Calculated properties

tetragonal LaBa3O4 [I4/mmm, No. 139] by PBEsol → density of states N(E) averaged over approximately EF ± 0.2 eV 0.231 states/eV per atom, G_Hill 40.70 GPa, Hill-averaged Young's modulus 105.9 GPa, C11 155.0 GPa, C12 58.24 GPa, C13 56.46 GPa
orthorhombic Be2PN3 [Cmc2_1, No. 36], under uniaxial strain of +1.5% in the [001] direction by r²SCAN → unit cell dimension a 8.415 angstrom, b 4.865 angstrom, cell parameter along the c axis 4.633 angstrom, density ρ 3.188 g/cm³, average nearest-neighbor distance 1.661 angstrom, minimum first-shell coordination distance d_min of N 1.609 angstrom; vs observed: Be2PN3 (Cmc21): a = 8.461, b = 4.878, c = 4.569 Å (powder X-ray diffraction, on the paper's own axes)